Simulation summary

Fr2Rb2CuAg3Te4 (space group Cm); r2SCAN; volume per atom: 36 Å³/atom
trigonal HfSSe (space group P3m1), at 1.5 GPa; HSE06+D3(BJ); volume per atom: 22 Å³/atom
trigonal CrMoSi₄C₆ (space group P3m1); MACE-MPA-0 (machine-learned potential); volume per atom: 11 Å³/atom
Ga2Al2AsSb3 (space group P3m1); r2SCAN+SOC; volume per atom: 28 Å³/atom
rhombohedral Li₅H₄F (space group R-3m); SevenNet-l3i5 (machine-learned potential); volume per atom: 8 Å³/atom
monoclinic LuAlNb₂O₈ (space group Cm); MACE-MPA-0 (machine-learned potential); volume per atom: 14 Å³/atom
tetragonal KHgF (space group P4/nmm); SCAN; volume per atom: 24 Å³/atom
trigonal VWP₂ (space group P-3m1); r2SCAN+SOC; volume per atom: 14 Å³/atom
L12 TiPd3 (space group Pm-3m); PBEsol; volume per atom: 14 Å³/atom; vs lab value: volume = 13.94 Å³/atom (diffraction)
CoPtAl2 (space group Pmc21); r2SCAN; volume per atom: 14 Å³/atom
tetragonal V₄CuZn (space group P4/mmm); r2SCAN; volume per atom: 13 Å³/atom
hexagonal Zr₂TiN (space group P6₃/mmc); HSE06; volume per atom: 17 Å³/atom
orthorhombic Ba₂Rh₄Ge₂AsP (space group Amm2); PBEsol; volume per atom: 20 Å³/atom
orthorhombic Cd₂STe (space group Pmn2₁), at 2 GPa; r2SCAN+D3(BJ)+SOC; volume per atom: 28 Å³/atom
orthorhombic LaYPd₂ (space group Amm2); PBEsol; volume per atom: 23 Å³/atom
orthorhombic AgAlTe₂ (silver aluminium telluride) (space group Pmn2₁), +0.8% (100) biaxial strain; PBEsol; volume per atom: 30 Å³/atom; vs lab value: unstrained AgAlTe2 (I-42d): volume = 29.31 Å³/atom (diffraction)
tetragonal LaRhP (space group I4₁md); r2SCAN; volume per atom: 21 Å³/atom
B2 RuGa (space group Pm-3m); r2SCAN-L; volume per atom: 14 Å³/atom; vs lab value: volume = 13.64 Å³/atom (diffraction)
orthorhombic Pd₅Hg (space group Cmmm); r2SCAN+SOC; volume per atom: 16 Å³/atom
tetragonal AuLiCuPSe₄ (space group I-4), uniaxial strain ∥ [001]: +0.5%; r2SCAN; volume per atom: 22 Å³/atom
cubic Mo₆CuAl (space group Pm-3); HSE12s; volume per atom: 15 Å³/atom
tetragonal CaZnAl₆ (space group P4/mmm); MACE-MPA-0 (machine-learned potential); volume per atom: 20 Å³/atom
tetragonal Cs₂KRbS₂ (space group P-4m2); MACE-MPA-0 (machine-learned potential); volume per atom: 42 Å³/atom
trigonal ReMoS₃Te (space group P3m1), at 1.5 GPa; vdW-DF3-opt1; volume per atom: 18 Å³/atom